DFT results

Crystal; Space group; Case; Functional; Remark; Result; experiment
tungsten nitride (W2N); P6_3/mmc; under biaxial strain of +1.6% in the (0001) plane, other dimensions fixed; PET-OMAD-S (machine-learned potential); without LO-TO splitting; top zone-centre optical mode 567 cm⁻¹; -
SrO3; Aea2; +4.5% shear strain between [100] and [010]; r2SCAN; without LO-TO splitting; top zone-centre optical mode 918 cm⁻¹; -
LaCo3Pd2; Cmmm; -; r2SCAN; -; frequency of the lowest Γ-point optical mode (negative values denote imaginary frequencies) 69.20 cm⁻¹; -
wurtzite CdTe; P63mc; -; sX-LDA; -; calculated minimum vertical band gap 1.361 eV; CdTe (P63mc): band gap 1.47 eV (film, UV-Vis absorption)
Yb6LuScO2; Fm-3m; -; MACE-MPA-0 (machine-learned potential); -; bulk modulus B0 44 GPa; -
lanthanum ruthenium iridium boride (LaRuIrB2); I-4m2; in the unit cell of LaRuCoB2; HSE06; -; calculated energy band gap 0.00 eV; -
scandium indium bismuth oxide (ScInBiO2); I4mm; +2.4% (001) biaxial strain; rMS-RPBEl; -; "density of states within about 0.2 eV of the Fermi energy 0.232 states/eV per atom; E(ε) − E(0) 10.31 meV atom⁻¹; direction-averaged in-plane stress σip (positive for tension) 3.854 GPa"; -
FeGe; Pm-3m; -; LDA; doubtful; density of states within about 0.4 eV of the Fermi energy 0.619 states/eV per atom; -
Zr4CO; P2/m; -; PBEsol; -; bulk modulus B0 146 GPa; -
lithium yttrium telluride (LiYTe2); P3m1; -; PBEsol; -; static εr 13.9; -
CaZnAgGa intermetallic; F-43m; -; LDA; -; "density of states within about 0.2 eV of the Fermi energy 0.392 states/eV per atom; average Fermi velocity 7.813 10⁵ m/s"; -
Sc2PBi; P6_3/mmc; -; r2SCAN; -; mean atomic volume 22.6 Å3/atom; -
niobium copper nitride (Nb3CuN); Pm-3m; -; PBEsol; -; frequency of the lowest Γ-point optical mode (negative values denote imaginary frequencies) 132.4 cm⁻¹; -
Sb3Ga2PAs4; Imm2; -; LDA; doubtful: it includes the strain energy of another functional's geometry; formation energy 0.12 eV/atom; -
ZnAl2O4 spinel; -; under biaxial strain of -3% in the (110) plane, other dimensions fixed; PBEsol; without LO-TO splitting; top zone-centre optical mode 812 cm⁻¹; unstrained ZnAl2O4 (Fd-3m): highest zone-centre phonon 758 cm⁻¹ (single crystal, Raman)
NbTi2CN2; Amm2; -; HSE06; -; calculated energy band gap 0.00 eV; -
RbTlBa2Cl6; R3; -; HSE06; -; electron band mass 1.12 m₀; -
PtSO4; I-4; -; PET-MAD-S 1.6 (machine-learned potential); -; "GH 46.43 GPa; VRH Young's modulus 115.5 GPa; elastic stiffness c11 262.5 GPa; elastic stiffness c12 -23.24 GPa; elastic stiffness c13 48.05 GPa; elastic stiffness c33 74.57 GPa"; -
LaNiGe3; I4mm; -; rev-vdW-DF2; -; density of states within about 0.2 eV of the Fermi energy 0.252 states/eV per atom; -
MgP2; Pna21; -; HSE06; -; calculated energy band gap 2.07 eV; -
Al5P3As2; Imm2; -; LDA; -; mean atomic volume 20.9 Å3/atom; -
magnesium silver chloride (MgAgCl3); R-3; -; r2SCAN+D3(BJ)-ATM; -; formation energy -1.58 eV/atom; -
B1 SrO; -; under +1.2% shear between [001] and [110]; r2SCAN; -; frequency of the lowest Γ-point optical mode (negative values denote imaginary frequencies) 216.4 cm⁻¹; -
SrAlGaB2O7; R3; +1.5% (0001) biaxial strain; r2SCAN; -; "E(ε) − E(0) 3.661 meV atom⁻¹; direction-averaged in-plane stress σip (positive for tension) 2.737 GPa"; -
wurtzite InP; -; under +4.5% shear between [11-20] and [0001]; HSE06; -; frequency of the lowest Γ-point optical mode (negative values denote imaginary frequencies) 55.78 cm⁻¹; -
iron nickel phosphide (FeNiP); P-62m; under +5.4% shear between [11-20] and [0001]; PBEsol; without LO-TO splitting; top zone-centre optical mode 460 cm⁻¹; -
zinc tin selenide (Zn2SnSe4); I-42m; -; PBEsol; -; electron band mass 0.11 m₀; -
CrB-type YGe; Cmcm; -; PBEsol; -; "density of states within about 0.4 eV of the Fermi energy 0.517 states/eV per atom; ω_max(Γ) of the simulation cell 213.2 cm⁻¹"; -
Sr5EuMg2Ag4; I4/mmm; -; SevenNet-l3i5 (machine-learned potential); -; formation energy -0.20 eV/atom; -
RbScC2S5O; P1; -; PBEsol; -; "mean high-frequency relative permittivity 5.406; polarization-averaged long-wavelength refractive index 2.325"; -
Pb2Be4S3Se3; P3m1; -; r2SCAN; -; density of states within about 0.4 eV of the Fermi energy 0.205 states/eV per atom; -
SiGeO4; Cc; +0.8% (001) biaxial strain; r2SCAN; -; "E(ε) − E(0) 0.415 meV atom⁻¹; direction-averaged in-plane stress σip (positive for tension) 0.533 GPa"; -